{"formula": "Cr2F5", "sg": "C2/m", "case": "transition: Néel", "xc": "r2SCAN linear response", "θCW (linear response) [K]": -430, "expt.": "Cr2F5 (C2/c): Curie-Weiss temperature -95 K (from the magnetic susceptibility)"}
{"formula": "Cl3NiTl", "sg": "Pm-3m", "case": "transition: Néel", "xc": "r2SCAN linear response", "θCW (linear response) [K]": -655, "magnon band width W_mag (linear-response method) [meV]": 192, "spin-wave velocity vsw from linear-response theory [km/s]": 81.0}
{"formula": "CsMnP", "sg": "P4/nmm", "case": "transition: Néel", "xc": "r2SCAN linear response", "θCW (linear response) [K]": -2171, "magnon band width W_mag (linear-response method) [meV]": 127}
{"formula": "Fe5Li3S8", "sg": "P-4", "case": "transition: Curie", "xc": "r2SCAN linear response", "θCW (linear response) [K]": -1174, "magnon band width W_mag (linear-response method) [meV]": 194, "spin-wave stiffness D from linear response [meV Å²]": 2000}